In experiments on K2S3 (Cmc21), the formation enthalpy is -474 kJ/mol (orthorhombic). Calculations on K2S3 (space group Cmc2_1) with r²SCAN+rVV10 yield an E_form of -0.97 eV/atom.
With r²SCAN+rVV10, we obtain for the (010) surface of InSn16(BF4)7F28 (space group Cm) (remark: perhaps lowered by a distortion) a γ_surf of 0.41 J/m2.
Calculations on Ca11F12O12Zn (space group P1) with DFT (r2SCAN) yield an E_form of -3.05 eV/atom.
With DFT (r2SCAN), we obtain for Ga4LiY (space group P-6m2) an E_form of -0.57 eV/atom.
Calculations on CoNiSi4(101) surface (space group P4/mmm) with DFT (r2SCAN) yield a DFT-r2SCAN adsorption energy of atomic hydrogen of -0.33 eV, a DFT-r2SCAN adsorption energy of atomic oxygen of 0.28 eV and a hydrogen adsorption energy minus oxygen adsorption energy with the r2SCAN meta-GGA functional of -0.62 eV.
Calculations on Co2Pt3 (space group R-3m) with DFT (r2SCAN) yield a largest atom-resolved magnetic moment of 2.14 Bohr magnetons, a μ0M of 0.00 T, an absolute spin polarisation at the Fermi level of 0.00 % and an energy change from FM to the most stable non-FM ordering of -8 meV per magnetic atom.
Calculations on Cu15Ga16NaS16Te16 (space group P1) with r²SCANh yield an atomic volume of 22.9 Å3/atom.
Calculations on In4S5Se (space group Pmmn) with DFT (r2SCAN) yield an E_form of -0.69 eV/atom.
Calculations on CsSc3Te4 (space group P6_3/mmc) with a learned potential, on slabs that it relaxed and DFT didn't yield a ⟨γ⟩_Wulff (MLIP-relaxed slabs, not DFT-relaxed) of 0.58 J/m2, a Wulff area fraction of the main facet family from slabs relaxed with a machine-learning potential but not with DFT of 31 %, a flatness of the equilibrium crystal shape from slabs relaxed with a machine-learning potential rather than DFT of 1.282, an equilibrium morphology elongation (slabs optimised with an ML potential, not with DFT) of 1 and an equilibrium morphology sphericity (slabs optimised by ML potential, not by DFT) of 0.94.
Calculations on Al4GaSb5(010) surface (space group Imm2) with r²SCAN+rVV10 yield a semilocal EA of 3.68 eV and a semi-local DFT ionization potential (IP) of 4.96 eV.
With r²SCAN+rVV10, we obtain for BaHCl3 (space group P21/c) an atomic volume of 25.4 Å3/atom.
Calculations on AlS (space group P6_3/mmc) with r²SCAN+rVV10 yield an atomic volume of 21.9 Å3/atom.
With hybrid DFT (HSE06), we obtain for Co16Ge7O32Zn (space group Cm) a crystal density of 5.82 g cm⁻³ and a formation energy with respect to competing phases of 33 meV per atom.
Calculations on AlGaN2V4 (space group P-6m2) with DFT (r2SCAN) yield an atomic volume of 11.6 Å3/atom.
With DFT (r2SCAN), we obtain for the (111) surface of Co (space group Fm-3m) (remark: on (111)) a r2SCAN H2(g) dissociative chemisorption barrier of 0.05 eV, a r2SCAN saddle-point energy for H2 dissociation of 0.05 eV and a dissociative chemisorption energy of H2 with fragments on neighbouring sites at the r²SCAN level of -1.26 eV.
Calculations on Cd2CuGaSe4 (space group Pmn2_1) with DFT (r2SCAN) yield a magnetic moment per atom of 0.00 μB per atom.
With r²SCAN+rVV10, we obtain for Ge2O7Sr3 (space group I4/mmm) an E_form of -2.66 eV/atom.
With hybrid DFT (HSE06), we obtain for AsIn4P3 (space group Amm2) a calculated smallest valence-to-conduction band separation at the same k-point of 1.10 eV and a bandgap calculated with spin–orbit coupling (SOC) of 1.04 eV.
With r²SCAN+rVV10, we obtain for O3Sn2(0001) surface (space group R-3) a semilocal EA of 2.68 eV and a semi-local DFT ionization potential (IP) of 5.37 eV.
Calculations on La7O2Pb3(010) surface (space group Cmmm) with RPBE yield an oxygen adsorption energy calculated with the RPBE functional of -1.35 eV, a carbon adsorption energy calculated with the RPBE functional of 2.83 eV and a DFT-RPBE ΔΔE_ads(C − O) of 4.18 eV.
Calculations on La8Si8CO28 (space group P1) (no spin) with DFT (r2SCAN) yield an atomic volume of 13.2 Å3/atom.
When Rb2LiFeF6 (R-3m) is measured, the volume is 14.37 Å³/atom (diffraction). With r²SCAN+U, we obtain for 12R-Rb2LiFeF6 (space group R-3m) an atomic volume of 14.2 Å3/atom.
With r²SCAN+U, we obtain for Cu28La3O48Ti (space group P1) a crystal density of 6.48 g cm⁻³ and a formation energy with respect to competing phases of 128 meV per atom.
Calculations on Ge6Y5 (space group Cmmm) with DFT (r2SCAN) yield a crystal density of 5.95 g cm⁻³, a formation energy with respect to competing phases of 45 meV per atom, an atomization energy per atom of 4.85 eV/atom and a total density of states (TDOS) at EF of 0.38 per eV per atom.